Computed values

At the PBEsol level, tetragonal strontium silver nickel arsenide SrAgNiAs2 in I-4m2 shows a volume of 19 Å³ per atom.
At the r2SCAN level, tetragonal lead hafnium zirconium oxide Pb2HfZrO6 in P4/mmm (remark: without LO-TO splitting) shows a highest zone-center phonon frequency of 762 cm⁻¹.
At the GLLB-SC level, a sheet of ZrS2 (+3% biaxial strain in its plane) shows a calculated band gap of 2.1 eV.
According to MACE-MPA-0 (machine-learned potential), monoclinic Pt2GeSi in P21/m has a formation energy of -0.6 eV per atom.
According to SevenNet-l3i5 (machine-learned potential), monoclinic scandium aluminum antimonide Sc5Al2Sb7 in C2/m (remark: without LO-TO splitting) has a highest zone-center phonon frequency of 194 cm⁻¹.
According to PBEsol, rhombohedral Mg6WSeO12 in R-3 (remark: without LO-TO splitting) has a highest zone-center phonon frequency of 842 cm⁻¹.
At the MACE-MPA-0 (machine-learned potential) level, trigonal Te (remark: doubtful: it relaxed to a cell whose proportions differ from the given one's by over 8%) shows a volume of 33 Å³ per atom. When it is measured, the volume is 34.00 Å³/atom (diffraction).
At the WC level, tetragonal platinum indium phosphide Pt5InP in P4/mmm (-0.5% equibiaxial strain in (110)) shows a calculated band gap of 0.0 eV.